DFT results

## antifluorite Li2Te
vdW-DF3-opt2 results
lattice constant a: 6.471 Å
measured: a = 6.51 Å (cF12)

## CaFe4Sb12 (space group Im-3)
LDA results
lattice constant a: 8.988 Å
measured: a = 9.171 Å (skutterudite)

## orthorhombic Cd1 Cs2 Ge3 S8 (space group P2_12_12_1)
optB86b-vdW results
lattice constant a: 7.427 Å
lattice constant b: 12.255 Å
lattice constant c: 17.162 Å
measured: a = 7.419, b = 12.51, c = 17.084 Å (293 K, diffraction, on the paper's own axes)

## L12 ErPt3
PBE+D3 results
lattice constant a: 4.051 Å
measured: a = 4.05 Å (ordered Cu3Au type)

## graphite (C) (space group P63/mmc)
HSE06+D3 results
lattice constant a: 2.449 Å
lattice constant c: 6.761 Å
measured: a = 2.456, c = 6.706 Å (graphite)

## rhombohedral H3 In1 O3 (space group R-3)
PBE results
lattice constant a: 11.438 Å
lattice constant c: 6.932 Å

## Tl-2212 (Tl2Ba2CaCu2O8)
optB86b-vdW results
lattice constant a: 3.847 Å
lattice constant c: 29.875 Å
measured: a = 3.85 Å

## Heusler Ru2MnGe
r²SCAN+D3 results
lattice constant a: 5.947 Å
measured: a = 5.985 Å (powder)

## cubic Sc2O3 (space group Ia-3)
r2SCAN results
lattice constant a: 9.848 Å
measured: a = 9.79 Å (D5_3 (bixbyite type))

## AgBiP2S6 (space group P-1)
BLYP results
remark: it relaxed far from the starting structure
lattice constant a: 6.983 Å
lattice constant b: 12.774 Å
lattice constant c: 13.871 Å
cell angle α: 127.29 degrees
cell angle β: 86.73 degrees
cell angle γ: 96.01 degrees
measured: a = 6.383, b = 7.144, c = 9.537 Å (single crystal, 298 K, single-crystal X-ray diffraction, on the paper's own axes)

## NaCl-type HfC
HSEsol results
lattice constant a: 4.612 Å
measured: a = 4.641 Å

## orthorhombic O18 Pb2 Se5 V3 (space group Pnma)
LAK results
lattice constant a: 17.145 Å
lattice constant b: 10.834 Å
lattice constant c: 9.109 Å
measured: a = 17.013, b = 10.71, c = 9.059 Å (293 K, diffraction, on the paper's own axes)

## theta-Fe4Al13 (space group C2/m)
vdW-DF3-opt2 results
lattice constant a: 15.350 Å
lattice constant b: 7.994 Å
lattice constant c: 12.379 Å
cell angle β: 107.70 degrees
measured: a = 15.495, b = 8.084, c = 12.491 Å (monoclinic, powder XRD, on the paper's own axes)

## orthorhombic O5 P1 Rb1 Ti1 (space group Pna2_1)
revPBE+D3 results
lattice constant a: 13.047 Å
lattice constant b: 6.565 Å
lattice constant c: 10.566 Å
measured: a = 12.963, b = 6.503, c = 10.562 Å (293 K, diffraction, on the paper's own axes)

## zabuyelite (Li2CO3)
r²SCAN0 results
lattice constant a: 8.259 Å
lattice constant b: 4.938 Å
lattice constant c: 6.104 Å
cell angle β: 114.17 degrees
measured: a = 8.345, b = 4.975, c = 6.16 Å (4 K, neutron powder diffraction, on the paper's own axes)

## MnWO4 (space group P2/c)
PBE+U results
lattice constant a: 4.895 Å
lattice constant b: 5.866 Å
lattice constant c: 5.059 Å
cell angle β: 91.27 degrees
measured: a = 4.823, b = 5.753, c = 4.992 Å (monoclinic wolframite, 1.5 K, diffraction, on the paper's own axes)